At the PBE level, Mn3Co2Ni in P4/mmm (+1.6% biaxial strain in the (001) plane) shows a N(E) within ~0.2 eV of E$_F$ of 0.794 states/eV per atom, a near-E$_F$ spin polarization of 61.33 %, a largest local spin magnetic moment μ$_{spin}$ of 3.290 Bohr magnetons, an elastic strain energy of 5.013 meV/atom and an average in-plane normal stress (+ tensile, − compressive) of 4.265 GPa. According to WC, hcp Nb in P63/mmc has a N(E) within ~0.2 eV of E$_F$ of 1.417 states/eV per atom and an average Fermi velocity of 4.674 10⁵ m/s. At the LDA (VWN) level, LuS$_2$ in P4/nmm shows a N(E) within ~0.2 eV of E$_F$ of 0.142 states/eV per atom. According to PBE, ordered W$_{0.5}$Mo$_{0.5}$N in Pnnm has a N(E) within ~0.2 eV of E$_F$ of 0.442 states/eV per atom. At the rev-vdW-DF2 level, Cr$_2$OTeCl$_2$ in Pmm2 shows a N(E) within ~0.2 eV of E$_F$ of 0.598 states/eV per atom, a near-E$_F$ spin polarization of 90.87 % and a largest local spin magnetic moment μ$_{spin}$ of 3.557 Bohr magnetons. At the PBE level, PdCd$_3$ in Pm$\bar{3}$m (remark: doubtful) shows a N(E) within ~0.2 eV of E$_F$ of 0.325 states/eV per atom. In the lab, unstrained LaCo5 (P6/mmm) shows an ordered moment of 1.6 μB (for Co, 293 K, time-of-flight neutron powder diffraction). According to PBEsol, CaCu5-type LaCo$_5$ ((0001) in-plane biaxial strain of -2%) has a N(E) within ~0.2 eV of E$_F$ of 1.463 states/eV per atom, a near-E$_F$ spin polarization of -79.66 %, a largest local spin magnetic moment μ$_{spin}$ of 1.524 Bohr magnetons, an elastic strain energy of 6.533 meV/atom and an average in-plane normal stress (+ tensile, − compressive) of -4.230 GPa. At the r2SCAN level, TiPd3Al2 in P-3m1 shows a N(E) within ~0.2 eV of E$_F$ of 0.339 states/eV per atom. According to PBE, ordered MoGe$_{0.5}$Si$_{1.5}$ in Amm2 (+1.6% [100] uniaxial strain, lateral dimensions fixed) has a N(E) within ~0.2 eV of E$_F$ of 0.091 states/eV per atom. At the vdW-DF-C09 level, ZrTe2 in P-3m1 shows a N(E) within ~0.2 eV of E$_F$ of 0.317 states/eV per atom, an average Fermi velocity of 5.356 10⁵ m/s, a Drude ħω_p (rms average over x, y and z) of 3.039 eV, an intraband plasma frequency ω$_p$ (E ∥ ab) of 3.390 eV, an intraband plasma frequency ω$_p$ (E ∥ c) of 2.175 eV and a directionally averaged resistivity–mean free path product of 31.22 10⁻¹⁶ Ω m². According to PBEsol, HfZrN2 in C2/m has a N(E) within ~0.2 eV of E$_F$ of 0.249 states/eV per atom. According to r2SCAN, V$_2$CN in P4/mmm ((110) in-plane biaxial strain of -1.6%) has a N(E) within ~0.2 eV of E$_F$ of 0.619 states/eV per atom, an average Fermi velocity of 4.848 10⁵ m/s, an elastic strain energy of 11.36 meV/atom and an average in-plane normal stress (+ tensile, − compressive) of -13.41 GPa. According to optB88-vdW, WZrSe$_4$ in P$\bar{6}$m2 (lattice fixed to that of WMoSe$_4$) has a N(E) within ~0.2 eV of E$_F$ of 0.294 states/eV per atom. At the rVV10 level, AuAlSn$_2$O$_6$ in Pmm2 (pressure: 5 GPa) (remark: doubtful) shows a N(E) within ~0.2 eV of E$_F$ of 0.171 states/eV per atom. At the PBE level, Co$_3$Mn$_2$S$_2$ in R$\bar{3}$m ((0001) in-plane biaxial strain of -4.5%) shows a N(E) within ~0.2 eV of E$_F$ of 0.772 states/eV per atom, a near-E$_F$ spin polarization of 69.41 % and a largest local spin magnetic moment μ$_{spin}$ of 3.526 Bohr magnetons. Experiment gives TiN (Fm-3m) a shear modulus of 173 GPa (Brillouin scattering), a Young's modulus of 350 GPa, a C11 of 625 GPa (cubic) and a C12 of 165 GPa (cubic). At the PBE level, rock-salt TiN shows a N(E) within ~0.2 eV of E$_F$ of 0.424 states/eV per atom, an average Fermi velocity of 7.006 10⁵ m/s, a VRH shear modulus G of 189.4 GPa, a VRH Young's modulus of 463.4 GPa, a second-order elastic constant C$_{11}$ of 580.8 GPa and a second-order elastic constant C$_{12}$ of 128.0 GPa.